Formula & Symmetry & System & Theory & Volume [Å³ per atom] & observed \\
\hline
IrAuTe2 & R-3m & - & DFT (r2SCAN) & 27.2 & - \\
AlB2 & P6/mmm & +2.4% uniaxial strain along [11-20] & DFT-PBEsol & 8.6 & - \\
4H-ZnS & - & +2.4% uniaxial strain along [11-20] & vdW-DF3-opt2 & 19.7 & unstrained ZnS (4-layer polytype, P63mc): volume 19.81 Å³/atom (diffraction) \\
CuIr3 & Cmmm & -1.2% uniaxial strain along [100] & hybrid DFT (HSE06) & 13.6 & - \\
Al4N3P & P3m1 & at 6 GPa & hybrid DFT (HSE06) & 12.0 & - \\
CuNi & Pm-3m & - & DFT (r2SCAN) & 10.9 & - \\
Rb2Mg2SbBi & P4mm & - & vdW-DF & 37.1 & - \\
rutile TaO2 & - & - & mBEEF & 11.6 & TaO2 (I41/a): volume 11.31 Å³/atom (diffraction) \\
Ga4AsP3 & I-42m & - & DFT-PBEsol & 20.7 & - \\
Nb2Co & I4/mcm & +3% biaxial strain in the (110) plane & vdW-DF3-opt2 & 15.6 & - \\
Ga2In2Co2Fe & Fmmm & - & SevenNet-l3i5 (machine-learned potential) & 15.5 & - \\
ordered Ga0.5Al0.5N & Pmmn & -2% biaxial strain in the (100) plane & vdW-DF-C09 & 8.8 & - \\
Al3GaPAs3 & Amm2 & -1.5% biaxial strain in the (001) plane & GFN1-xTB (tight binding) & 21.7 & - \\
Ti & P6/mmm & +1.5% uniaxial strain along [0001] & DFT-PBEsol & 16.6 & unstrained Ti (P63/mmc): volume 17.66 Å³/atom (diffraction) \\
CaRh3GaGe & P-6m2 & - & hybrid DFT (HSE06) & 17.1 & - \\
GePb3C3Sn & Amm2 & - & DFT (r2SCAN) & 21.0 & - \\
ordered Sn0.5Ge2.5C & Cmm2 & - & DFT-PBEsol & 18.0 & - \\
Ni3Co & R-3m & - & DFT-PBEsol & 10.4 & - \\
HfMgN2 & R-3m & at 2.5 GPa & DFT-PBEsol & 10.9 & - \\
HfPt5 & Cmmm & - & hybrid DFT (HSE06) & 15.8 & - \\
TlKO2 & R-3m & - & DFT-PBEsol & 15.6 & - \\
zinc-blende Si0.5Ge0.5 & - & +2.25% uniaxial strain along [110] & DFT (r2SCAN) & 21.6 & - \\
Sc3HfN4 & Cmmm & - & DFT (r2SCAN) & 11.4 & - \\
AlIn4NSb4 & R3m & - & hybrid DFT (HSE06) & 29.8 & - \\
HgCs2GeCl6 & Fm-3m & - & DFT (r2SCAN) & 29.7 & - \\
NiRh2Sc & P4/mmm & - & BEEF-vdW & 14.6 & - \\
ordered VMo0.5W0.5 & Pmmm & - & hybrid DFT (HSE06) & 14.3 & - \\
Cd2Ca2Sr2As2SbP & Cm & - & SevenNet-0+D3(BJ) (machine-learned potential) & 26.4 & - \\
InGa2Sb3 & P63mc & - & r2SCAN+SOC & 31.0 & - \\
Ga3InTe2Se2 & R3m & -1% biaxial strain in the (0001) plane & HSE06+D3(BJ) & 26.7 & - \\
Ba4Sb3AsO14 & C2/m & - & DFT (r2SCAN) & 14.4 & - \\
Na2KAs & Pmmn & - & hybrid DFT (HSE06) & 30.0 & - \\